Y4Zn4AlPb (P4/m), -2.4% biaxial strain in the (100) plane by r²SCAN => volume per atom 22 Å³ per atom
In₅AgCu (I4mm) by PBEsol => volume per atom 21 Å³ per atom
Ba₂OTe (P4/nmm) by PBEsol+D3(BJ) => volume per atom 30 Å³ per atom [experiment: volume 31.49 Å³/atom (200 K, diffraction)]
HfN (P63/mmc), -0.75% uniaxial strain along [0001] by r²SCAN+rVV10 => volume per atom 11 Å³ per atom [experiment: unstrained HfN (Fm-3m): volume 11.53 Å³/atom (diffraction)]
Ca2Co2SiN (Immm), -1% biaxial strain in the (010) plane by PBEsol => volume per atom 16 Å³ per atom
GaInAl2N4 (C2/m), -1.5% uniaxial strain along [001] by PBEsol => volume per atom 10 Å³ per atom
Sc₂PdCu₂ (I4/mmm) by HSE06 => volume per atom 16 Å³ per atom
C₄H₃N₃ (Pc), at a pressure of 1.5 GPa by r²SCAN+D3(BJ) => volume per atom 9 Å³ per atom [experiment: C4H3N3 (Pc) at ambient pressure: volume 10.74 Å³/atom (158 K, diffraction)]
AuCrS₂ (P2/c) by PET-OMat-S (machine-learned potential) (remark: not the ground state) => volume per atom 19 Å³ per atom [experiment: AuCrS2 (R3m): volume 18.78 Å³/atom (diffraction)]
Ti₂ZrSnS₈ (P2/m) by rev-vdW-DF2 => volume per atom 21 Å³ per atom
Gd₃S₂F₄ (I4/mmm), -1.5% [001] uniaxial strain by PET-OMat-S (machine-learned potential) => volume per atom 17 Å³ per atom
MgLi₂SiS₄ (Aem2) by PET-OMat-S (machine-learned potential) => volume per atom 21 Å³ per atom
ZnHgSi₂P₄ (I-4) by PET-OMat-S (machine-learned potential) => volume per atom 20 Å³ per atom
In3Ga2As2Sb3 (R3m) by PBEsol => volume per atom 30 Å³ per atom
La₃YAu₄Si₄ (C2/m) by HSE06 => volume per atom 23 Å³ per atom
Ni₅Ag₃In₄ (P3m1), +3% [11-20] uniaxial strain by PBEsol => volume per atom 15 Å³ per atom
copper metavanadate (P-1) by HSE06 => volume per atom 13 Å³ per atom
Nb₂Co₃Al₃ (P4mm) by MACE-MPA-0 (machine-learned potential) => volume per atom 14 Å³ per atom
WTaSi₄C₆ (P3m1) by r²SCAN => volume per atom 11 Å³ per atom
VAg₅ (P2/m), at a pressure of 6 GPa by PBEsol => volume per atom 16 Å³ per atom
barium disilicide (P4₃32), at a pressure of 4.5 GPa by vdW-DF3-opt2 => volume per atom 24 Å³ per atom [experiment: BaSi2 (P-3m1) at ambient pressure: volume 25.20 Å³/atom (diffraction)]
Ba₂MnO₃ (P-3m1), at a pressure of 4 GPa by PBEsol => volume per atom 16 Å³ per atom [experiment: Ba2MnO3 (Cc) at ambient pressure: volume 17.88 Å³/atom (diffraction)]
6H-Ba₃SrTa₂O₉, at a pressure of 9 GPa by HSE06 => volume per atom 15 Å³ per atom [experiment: Ba3SrTa2O9 (P63/m) at ambient pressure: volume 16.35 Å³/atom (diffraction)]
RhSn₂ (Cmce) by MACE-MPA-0 (machine-learned potential) => volume per atom 21 Å³ per atom [experiment: RhSn2 (I4/mcm): volume 19.37 Å³/atom (diffraction)]
rhombohedral LaCuO₃, biaxially strained by -0.5% in the (0001) plane by SevenNet-0 (machine-learned potential) => volume per atom 12 Å³ per atom [experiment: unstrained LaCuO3 (R-3c): volume 11.54 Å³/atom (diffraction)]
Cu₃Co₅O₈ (C2/m) by PBE+U => volume per atom 10 Å³ per atom
In₂Ga₂PSb₃ (P3m1), biaxially strained by -2.4% in the (0001) plane by optPBE-vdW => volume per atom 30 Å³ per atom
PtCoNiSi₆ (Imm2) by MACE-MPA-0 (machine-learned potential) => volume per atom 14 Å³ per atom
Pb5SnS3Te3 (P3m1) by r²SCAN => volume per atom 30 Å³ per atom
CsRbMnCl4Br2 (I-4m2) by r²SCAN => volume per atom 30 Å³ per atom
Ta16Cu2Au2AlGa3 (I422), at 4.5 GPa by r²SCAN => volume per atom 17 Å³ per atom
LiRhSe2 (R-3m) by PBEsol => volume per atom 18 Å³ per atom